{"compound": "SiO2", "space_group": "C2/m", "method": "r²SCAN", "volumetric mass density [g/cm3]": 1.76, "energy relative to competing phases [meV/atom]": 21, "cohesive energy (E_coh) [eV/atom]": 6.45, "experimental value": "SiO2 (amorphous, fused quartz): density = 2200 kg/m³ (298 K); SiO2 (phase not stated): cohesive energy = 1861.3 kJ/mol (atomization enthalpy from thermochemical formation enthalpies)"}
{"compound": "hafnon (HfSiO₄)", "system": "temperature: 300", "method": "Boltzmann equation in r2SCAN", "directionally averaged lattice thermal conductivity κ_L at 300 K from the r2SCAN phonon BTE [W/m·K]": 20.30, "minimum principal component of κ_ph(300 K) from the BTE at the r²SCAN level [W/m·K]": 19.32, "lattice thermal conductivity anisotropy ratio κ_max/κ_min at 300 K (BTE, r2SCAN)": 1.15, "mean fractional phonon linewidth at T = 300 K from r²SCAN Boltzmann transport calculations [%]": 1.00, "fraction of the phonon thermal conductivity carried by interband tunneling at 300 K (r2SCAN BTE) [%]": 1.60, "experimental value": "thermal conductivity = 13.3 W/(m K) (polycrystal, 97.6% dense, 303 K, laser flash and hot disk)"}
{"compound": "Cs₂Cd₂ZnSnSb₄", "space_group": "C222", "method": "HSE06", "formation energy [eV/atom]": -0.26}
{"compound": "calcium copper phosphide CaCuP₃", "space_group": "P2₁2₁2₁", "method": "r²SCAN", "volumetric mass density [g/cm3]": 3.48, "energy relative to competing phases [meV/atom]": 43, "cohesive energy (E_coh) [eV/atom]": 3.84}
{"compound": "BaCa₆Mg₃Sn₂Si₆O₂₄", "space_group": "P-3", "method": "r2SCAN+rVV10", "formation energy [eV/atom]": -3.08}
{"compound": "Cd3Ga2As2Se2S", "space_group": "Imm2", "system": "start: r²SCAN, carriers: electrons", "method": "G0W0@r2SCAN", "m_e* (G0W0, lightest direction) [m₀]": 0.09, "electron effective mass m* from one-shot GW along the axis of largest mass [m₀]": 0.10, "n-type DOS effective mass m_d* at the G₀W₀ level [m₀]": 0.09, "assured electron density-of-states effective mass (G0W0) [m₀]": 0.09, "G0W0 Fermi surface complexity factor for electrons": 0.9, "assured n-type complexity factor calculated with G0W0": 0.9}
{"compound": "GaZrNbO6", "space_group": "I-4", "method": "r²SCAN", "volumetric mass density [g/cm3]": 5.60, "energy relative to competing phases [meV/atom]": 61, "cohesive energy (E_coh) [eV/atom]": 6.45}
{"compound": "YAgO2", "space_group": "R-3m", "system": "temperature: 300", "method": "r²SCAN", "r2SCAN-BTE phonon thermal conductivity at 300 K, maximised over all directions [W/m·K]": 19.76, "average LTC at 300 K excluding isotope scattering, from r2SCAN Boltzmann transport calculations [W/m·K]": 15.80, "four-phonon scattering rate of heat-carrying phonons normalized to their total rate at 300 K (Boltzmann equation, r2SCAN functional) [%]": 24.5, "cutoff MFP giving half of the total lattice thermal conductivity at 300 K by the BTE with the r2SCAN meta-GGA [nm]": 49.7, "lattice thermal conductivity along the a axis at 300 K from the Boltzmann transport equation with r2SCAN [W/m·K]": 13.68, "κ_L along b at 300 K (r2SCAN, phonon BTE) [W/m·K]": 13.68}
{"compound": "ordered Mg₀.₈Hg₀.₂S", "space_group": "I4/m", "method": "r²SCAN", "shear modulus μ [GPa]": 46, "Young modulus [GPa]": 115}
{"compound": "niobium vanadium technetium oxide Nb₈V₂Tc₄O₇", "space_group": "P4/mmm", "method": "Meep, on r2SCAN", "wire grid polarizer contrast ratio at 365 nm [dB]": 37.0, "TM transmittance of the wire-grid polarizer at 365 nm [%]": 65}
{"compound": "KBaBiUO7", "space_group": "P21/m", "method": "derived from AMSET without the carriers' screening of phonons (r2SCAN's bands fitted to HSE06's, with spin-orbit coupling), and from the phonons' Boltzmann equation (r2SCAN)", "peak n-type ZT at 900 K with the lattice thermal conductivity scaled from 300 K": 0.080}
{"compound": "Co₃(C₂O₄)(SeO₃)₂", "space_group": "C2/m", "method": "r2SCAN+U", "shear modulus μ [GPa]": 29, "Young modulus [GPa]": 76}